Computed values

Calculations on InGaS₂ [Pmn2₁, No. 31] (-0.8% uniaxial strain along [010]) with r2SCAN yield an energy relative to the unstrained cell of 0.417 meV/atom and a uniaxial stress, positive in tension of -0.720 GPa. Calculations on In₂CF₂ [P3̄m1, No. 164] with PBEsol yield a formation energy of -0.81 eV/atom. With HSE06, we obtain for KNa₂VO₄ [I4̄2m, No. 121] (at 2.5 GPa) (remark: without LO-TO splitting) a highest zone-center phonon frequency of 870 cm-1. With SCAN+rVV10, we obtain for TaNb₂S₆H₃ [Cm, No. 8] a formation energy of -1.02 eV/atom. Calculations on Y₂LaCu [P4mm, No. 99] with PBEsol yield a resistivity times mean free path, ρλ (mean over directions) of 11.38 10⁻¹⁶ Ω m², a resistivity times mean free path, ρλ (in the basal plane) of 9.476 10⁻¹⁶ Ω m², a resistivity times mean free path, ρλ (along c) of 19.00 10⁻¹⁶ Ω m², a Poisson's ratio (Hill average) of 0.299, a longitudinal speed of sound in a polycrystal of 3.583 km/s and a transverse speed of sound in a polycrystal of 1.918 km/s. With AM05, we obtain for AuPd₄In [P3m1, No. 156] a density of states within about 0.2 eV of the Fermi level of 1.018 states/eV per atom. Calculations on RuIr₂Cu [P4/mmm, No. 123] with r2SCAN yield a lattice constant a of 2.706 Å, a lattice constant c of 7.334 Å, a density of 16.98 g/cm³ and a mean distance to the nearest neighbour of 2.647 Å. Calculations on TiRhSi [P6₃/mmc, No. 194] with PBEsol yield a phonon-limited resistivity at 300 K of 23.3 μΩ cm. Calculations on Co₄HfTiSi₄ [Cmmm, No. 65] with HSE06 yield a volume of 12.7 Å³/atom. With PBEsol, we obtain for NaZnAsO4 [I-4] a shear modulus (Hill average) of 16.17 GPa, a Young's modulus (Hill average) of 41.96 GPa, an elastic constant C11 of 69.67 GPa, an elastic constant C12 of 31.43 GPa and an elastic constant C13 of 31.10 GPa. With LDA (VWN), we obtain for 1T-zirconium ditelluride [P3̄m1, No. 164] (+3% uniaxial strain along [1-100]) a density of states within about 0.2 eV of the Fermi level of 0.312 states/eV per atom and a mean Fermi velocity of 4.032 10⁵ m/s. With PBEsol, we obtain for LaPdSi [I4₁md, No. 109] (+0.75% uniaxial strain along [110]) (remark: without LO-TO splitting) a highest zone-center phonon frequency of 323 cm-1. With HSE12s, we obtain for EuIrGe₂ [R3̄m, No. 166] (remark: doubtful: it relaxed to a cell whose proportions differ from the given one's by over 8%) a calculated band gap of 0.00 eV. With GW (G₀W₀@PBE), we obtain for Al₃BP₃Sb [Amm2, No. 38] a calculated smallest direct gap of 1.530 eV. With HSE06, we obtain for In₃GaN₂As₂ [Cm, No. 8] (+1% biaxial strain in the (010) plane) a volume of 20.0 Å³/atom. With PBEsol, we obtain for HfTi₂N₂ [Immm, No. 71] (at 7.5 GPa) a volume of 11.7 Å³/atom. With optB88-vdW, we obtain for alpha-tin (+6.75% shear strain between [110] and [001]) a density of states within about 0.2 eV of the Fermi level of 0.104 states/eV per atom, an energy relative to the unstrained cell of 12.59 meV/atom and a shear stress of 1.617 GPa. Calculations on ZrGa2-type TiAl₂ (-2% biaxial strain in the (100) plane) with PET-MAD-S 1.6 (machine-learned potential) yield a volume of 15.3 Å³/atom. When unstrained TiAl2 (Cmmm) is measured, the volume is 16.09 Å³/atom (diffraction). Calculations on RbVCl₃ [P6₃/mmc, No. 194] (on the lattice of CsVCl3) with HSE06 yield a largest spin moment on one atom of 2.647 μB. As measured, unstrained RbVCl3 (P63/mmc) has an ordered moment of 2.3 μB (for V, extrapolated to 0 K). With DD-PBE0+SOC, we obtain for CaCd₂Ga₂N₄ [Cm, No. 8] (on the lattice of CaMg2Ga2N4) a calculated band gap of 1.62 eV. With rVV10, we obtain for TiMoS₄ [R3m, No. 160] a lowest optical phonon at the zone centre (negative if imaginary) of 30.96 cm⁻¹. Calculations on LiTiPdIn [F-43m] with SCAN yield a formation energy of -0.63 eV/atom. With r2SCAN, we obtain for SnSiO₄ [Pnc2, No. 30] (remark: without LO-TO splitting) a highest zone-center phonon frequency of 837 cm-1. With r2SCAN, we obtain for AlB2-type yttrium diboride a density of states within about 0.4 eV of the Fermi level of 0.298 states/eV per atom. Calculations on Ti₆Zn₂AlIn₃ [I4mm, No. 107] with HSE06 yield a formation energy of -0.22 eV/atom. Calculations on YAuZn₂Ge [I4mm, No. 107] with OFR2 yield a density of states within about 0.2 eV of the Fermi level of 0.286 states/eV per atom. With r2SCAN, we obtain for cubic perovskite strontium metasilicate (+1.5% uniaxial strain along [110]) a calculated smallest direct gap of 4.200 eV. Calculations on MgHg₃S₂Te₂ [R3m, No. 160] (+2% biaxial strain in the (0001) plane, other dimensions held) with PBEsol (remark: without LO-TO splitting) yield a highest zone-center phonon frequency of 261 cm-1. With N12, we obtain for Pt₇Ag [Fm3̄m, No. 225] a bulk modulus of 241 GPa. Calculations on ZrCo3Si2 [P6/mmm] with PBEsol yield a volume of 12.5 Å³/atom. With r2SCAN, we obtain for Ge₅SiN₈ [R3̄m, No. 166] a hole mass (harmonic mean over directions) of 0.770 m_e. With HSE06, we obtain for CaCl2-type platinum(IV) oxide a calculated band gap of 1.85 eV. When PtO2 (P-3m1) is measured, the band gap is 1.3 eV (film, optical).